BaCaGa4O8 (Imm2): theory against experiment

### Volume
| source | value | notes |
|---|---|---|
| PBEsol | 13.81 Å³/atom | calculated |
| PBE | 14.45 Å³/atom | calculated |
| r²SCAN | 13.94 Å³/atom | calculated |
| HSEsol | 13.6 Å³/atom | calculated |
| PET-OMAD-S (machine-learned potential) | 13.86 Å³/atom | calculated |
| r2SCAN+rVV10 | 13.75 Å³/atom | calculated |
| HSE06 | 14.04 Å³/atom | calculated |
| measured | 14.01 Å³/atom | 293 K, diffraction |